Calculated properties

Compound  Space group  Case  expt.  Method  Remark  Result
Mg4STe3  Pmm2  Cl substituting for S, 1 in 4  -  BLYP  -  calculated maximum gap around the Fermi energy 1.860 eV; calculated HOMO-LUMO energy gap ΔEHL 0.000 eV
GeH₂S  Cm  neutral S on the Ge site, 36-atom simulation cell  -  r²SCAN0  doubtful  calculated maximum gap around the Fermi energy 2.271 eV
InO₈ScW₂  P3̄m1  -  -  hybrid DFT (HSE06)  -  calculated maximum gap around the Fermi energy 4.859 eV; calculated HOMO-LUMO energy gap ΔEHL 4.859 eV
Al2BAs3  I-4m2  Zn substituting for B, 1 in 5  -  hybrid DFT (HSE06)  -  calculated maximum gap around the Fermi energy 1.742 eV; calculated HOMO-LUMO energy gap ΔEHL 0.000 eV
K₃Nb₂O₉Ta  Pm  -  -  hybrid DFT (HSE06)  -  calculated maximum gap around the Fermi energy 3.523 eV; calculated HOMO-LUMO energy gap ΔEHL 3.523 eV
GeInO₃  P3̄1m  Sb dopant on a Ge site, 1/6 substitution  -  hybrid DFT (HSE06)  -  calculated maximum gap around the Fermi energy 1.911 eV; calculated HOMO-LUMO energy gap ΔEHL 0.000 eV
Ga₂S₂Se₂Sr  Cccm  -  -  DD-PBE0  -  calculated maximum gap around the Fermi energy 3.505 eV; calculated HOMO-LUMO energy gap ΔEHL 3.505 eV
Al₂Fe₃Si₃  P1̄  -  band gap = 0.18 eV (polycrystal, Arrhenius plot of resistivity)  AK13  -  calculated maximum gap around the Fermi energy 0.352 eV; calculated HOMO-LUMO energy gap ΔEHL 0.352 eV